Simulation summary

With GGA-PBE, we obtain for trigonal BaGaGeH (space group P3m1, #156) a mean atomic volume of 21.7 Å³ per atom.
With PET-OMAD-S (machine-learned potential), we obtain for trigonal Mg₂SSe (space group P3m1, #156) (external pressure of 4 GPa) a mean atomic volume of 22.7 Å³ per atom.
With LDA, we obtain for B2 MgPd a mean atomic volume of 15.0 Å³ per atom. As measured, it has a volume of 15.78 Å³/atom (diffraction).
With r²SCAN, we obtain for AuAg2Cu2In7 (space group P2) (-3% biaxial strain in the (001) plane) a mean atomic volume of 20.1 Å³ per atom.